We ran HSE06 on Ac3Sc2AsS6 (Cmc21, #36) and found that its calculated E_g is 1.7 eV.
We ran r²SCAN on Ca2MnTiO6 (P21/c, #14) and found that its D_calc is 4.33 g/cc, its formation energy ΔE_cp relative to the most competing phases is -11 meV atom⁻¹ and its E_coh per atom is 5.96 eV atom⁻¹.
When Cs12Ag6Bi5AuCl36 (P-1, #2) is calculated with HSEsol, the net spin moment is 0.0 Bohr magnetons per atom.
We ran r²SCAN on Fe16Co32Si15 (Im-3m, #229) and found that its ΔH_f is -0.4 eV atom⁻¹.
When Pt6CuTe (Fm-3m) is calculated with r2SCAN+rVV10, the incompressibility is 226 GPa.
We ran r²SCAN on Magnéli phase V5O9 (P-1, #2) and found that its ΔH_f is -2.7 eV atom⁻¹. In the lab, it shows a formation enthalpy of -2.512 eV/atom (powder, 298.15 K, combustion calorimetry).
We ran r²SCAN on Sc2Hf6N9 (P-31m, #162) and found that its incompressibility is 223 GPa.
When Zr2Fe2GeSi (P-6, #174) is calculated with r²SCAN, the volume per atom is 16 A^3/atom.
We ran r2SCAN+rVV10 on CaPbI4 (C2/m) and found that its incompressibility is 14 GPa.
We ran the study of a defect in HSE06 (with r2SCAN+rVV10's lattice and size correction) on the point defect Hf_In in Be2InAsTe2 (Cc, #9) and found that its HSE06 hafnium donor ionization energy is 0.89 eV, its HSE06 defect acceptor level above the VBM is 2.13 eV and its deepest defect energy level above the VBM or below the CBM, whichever is closer (DFT-HSE06) is 0.89 eV.
When Tl2VO4(AsO4) (I-4, #82) is calculated with r2SCAN+rVV10 (remark: no self-trapped carrier was found), the self-trapping energy E_ST for electrons is 0.00 eV.
When the (110) La15CuO24 surface (I4/m, #87) is calculated with r²SCAN, the specific surface energy is 1.1 J/m2.
When RbLi2Sc3O6 (R3m, #160) is calculated with HSE06, the calculated E_g is 5.2 eV.
We ran r²SCAN on ScMgZrNb2Al5 (R-3m) and found that its average formation energy E_f for a vacancy set is 1.88 eV.
We ran r2SCAN+rVV10 on Bi3Mn2SbSeS7 (Cm, #8) and found that its D_calc is 5.82 g/cc, its formation energy ΔE_cp relative to the most competing phases is 7 meV atom⁻¹ and its E_coh per atom is 3.58 eV atom⁻¹.
When NaTlCu12Al16Th2O48 (Fm-3, #202) (temperature: 1600) is calculated with PET-MAD, the CTE anisotropy Δα (max − min over a, b and c) between 300 K and 1600 K, from MD using a universal MLIP is 0.0 ppm/K.